At the PET-OMat-S (machine-learned potential) level, ZrVO4 (Pmc21) shows a bulk modulus of 63 GPa.

At the optB88-vdW level, GaAlAsSb (P3m1) shows a bulk modulus of 51 GPa.

At the SevenNet-l3i5 (machine-learned potential) level, Cd5S4Te (I4/m) shows a bulk modulus of 62 GPa.

According to PET-MAD-S 1.6 (machine-learned potential), Au2Ag3Pd3 (P4mm) has a bulk modulus of 121 GPa.

At the SevenNet-l3i5 (machine-learned potential) level, Ba2PbSnO6 (P4/mmm) shows a bulk modulus of 120 GPa.

At the DFT (PBEsol) level, B4SbAs3 (P-43m) shows a bulk modulus of 129 GPa.

At the DFT (PBEsol) level, MgZnS2 (P-4m2) shows a bulk modulus of 68 GPa.

According to SevenNet-l3i5 (machine-learned potential), B2 AlRh (Pm-3m) has a bulk modulus of 200 GPa.

According to PET-OMat-S (machine-learned potential), LiPd4Au2Cd (Pmmm) has a bulk modulus of 113 GPa.

At the r2SCAN meta-GGA level, cubic lanthanum aluminium oxide (Pm-3m) shows a bulk modulus of 213 GPa. In experiments on LaAlO3 (R-3c), the bulk modulus is 190 GPa.

At the PET-OMat-S+D3(BJ) (machine-learned potential) level, Ga2AlBAs4 (Pm) shows a bulk modulus of 78 GPa.

At the MACE-MPA-0 (machine-learned potential) level, Ti3InN4 (Pm-3m) shows a bulk modulus of 250 GPa.

At the MACE-MPA-0 (machine-learned potential) level, Ge3Hf3N8 (P-6) shows a bulk modulus of 99 GPa.

At the MACE-MPA-0 (machine-learned potential) level, columbium carbide (P-6m2) shows a bulk modulus of 339 GPa. Measurements on NbC (Fm-3m) find a bulk modulus of 307 GPa (initial value from lattice parameter compression, shock-based marker pressure scale, high-pressure X-ray diffraction).

According to DFT (PBEsol), tetragonal perovskite sodium metatantalate has a bulk modulus of 145 GPa.

According to DFT (PBEsol), ScNi3 (Pm-3m) (on the lattice of ScPt3) has a bulk modulus of 46 GPa.

According to PET-OMat-S (machine-learned potential), GdYPt2Bi2 (R3m) has a bulk modulus of 84 GPa.

According to MACE-MPA-0 (machine-learned potential), SrMgTe2 (P4/mmm) has a bulk modulus of 37 GPa.

At the MACE-MPA-0 (machine-learned potential) level, PtNiAl3 (P3m1) shows a bulk modulus of 147 GPa.

At the SevenNet-l3i5 (machine-learned potential) level, TaNbO4 (Cmmm) shows a bulk modulus of 221 GPa.

At the DFT (PBEsol) level, Cs2AuPCl6 (P4/mmm) shows a bulk modulus of 31 GPa.

According to PET-OMAD-S (machine-learned potential), Al4P2AsSb (P-42m) has a bulk modulus of 69 GPa.

According to SevenNet-l3i5+D3(BJ) (machine-learned potential), Sc2InAlO6 (P-6m2) has a bulk modulus of 175 GPa.

At the DFT-LDA level, CePdSn (F-43m) shows a bulk modulus of 101 GPa.

According to CHGNet 0.3.0 (machine-learned potential), InGaAs2 (P3m1) has a bulk modulus of 43 GPa.

At the MACE-MPA-0 (machine-learned potential) level, NaCl-type cerium monosulfide shows a bulk modulus of 72 GPa. In the lab, CeS (Fm-3m) shows a bulk modulus of 82 GPa (static compression).

At the MACE-MPA-0 (machine-learned potential) level, HfVO4 (R-3m) shows a bulk modulus of 260 GPa.

According to DFT (PBE), trirutile lithium hexafluorotitanate has a bulk modulus of 48 GPa.

According to MACE-MPA-0 (machine-learned potential), wurtzite aluminium arsenide (on the lattice of GaAs) has a bulk modulus of 82 GPa. Experimentally, unstrained AlAs (zincblende, F-43m) has a bulk modulus of 77 GPa.

At the MACE-MPA-0 (machine-learned potential) level, Zr2Ni2GeSi (Pmn21) shows a bulk modulus of 154 GPa.

According to PET-OMat-S (machine-learned potential), CdSb2 (Pna21) has a bulk modulus of 30 GPa.

At the PET-OMat-S+D3(BJ) (machine-learned potential) level, HfPtGe (F-43m) (on the lattice of TiPtGe) shows a bulk modulus of 237 GPa.